Computed values

Within LAK, In<sub>2</sub>Ga<sub>2</sub>AsBi<sub>3</sub> [R3m, no. 160] (remark: doubtful: it includes the strain energy of another functional's geometry) is found to have a formation energy of -0.16 eV atom⁻¹.

Within SevenNet-l3i5 (machine-learned potential), cubic perovskite CaHfO<sub>3</sub> [Pm-3m, no. 221] is found to have a volume per atom of 13.8 Å^3/atom.

tetragonal AgGaS<sub>2</sub> was studied in PBEsol, where its volume per atom equals 21.0 Å^3/atom. As measured, it has a volume of 21.15 Å³/atom (diffraction).

CdMnTe2 [Cmmm] (+2% biaxial strain in the (100) plane) was studied in PW91, where its magnetization M equals 0.00 μ_B/atom.